First-principles data

crystal	symmetry	case	theory	volume [Å³ per atom]	expt.
ZrSi2	Cmcm	at 9 GPa	PET-OMat-S (machine-learned potential)	15.7	ZrSi2 (Cmcm) at ambient pressure: volume 16.71 Å³/atom (diffraction)